Simulation summary

Q: What does HSE06 hybrid DFT give for Rb₂MgGeO₄ [Pca2₁]?
A: The volume per atom is 16.7 Å3/atom.

Task: estimate the r2SCAN meta-GGA result for ScRu₂Ge₂ [I4/mmm].
Answer: volume per atom 16.8 Å3/atom

Q: What does r²SCAN+rVV10 give for As₂O₂S [Pc]?
A: The volume per atom is 21.3 Å3/atom.

Q: What does HSE06 hybrid DFT give for Tm₃Lu₅O₁₂ [R3̄]?
A: The volume per atom is 14.0 Å3/atom.

Task: estimate the HSE06+D3 result for HgGeO₃ [R3̄].
Answer: volume per atom 11.6 Å3/atom

Task: estimate the r2SCAN meta-GGA result for Co4Be3Si [Im-3m].
Answer: volume per atom 8.9 Å3/atom

Task: estimate the r²SCAN+D4 result for Sc₃C₂ [P3̄m1].
Answer: volume per atom 16.4 Å3/atom

Q: What does r2SCAN meta-GGA give for ZnBeTe₂ [P4̄m2]?
A: The volume per atom is 25.5 Å3/atom.

Task: estimate the r2SCAN meta-GGA result for Zr₅Zn₂ [I4/mmm].
Answer: volume per atom 20.8 Å3/atom

Q: What does r2SCAN meta-GGA give for KBa₁₁Ru₃OsH₂₄O₃F [Pm]?
A: The volume per atom is 14.6 Å3/atom.

Q: What does r2SCAN meta-GGA give for BiSnTe [Imm2]?
A: The volume per atom is 33.9 Å3/atom.

Task: estimate the DFT (PBEsol) result for Ga₂Al₂Hf₃Sn₂O₁₆ [C2/m].
Answer: volume per atom 11.8 Å3/atom

Task: estimate the r2SCAN meta-GGA result for orthorhombic MgSnN₂.
Answer: volume per atom 13.9 Å3/atom

Q: What does r2SCAN meta-GGA give for NaIrB [P4/nmm]?
A: The volume per atom is 15.3 Å3/atom.

Task: estimate the r2SCAN meta-GGA result for Ba₅C₂₄F₈ [P3].
Answer: volume per atom 13.3 Å3/atom

Q: What does r2SCAN meta-GGA give for YTc₂ [C2/c]?
A: The volume per atom is 18.5 Å3/atom.
Experiment gives YTc2 (P63/mmc) a volume of 18.43 Å³/atom (diffraction).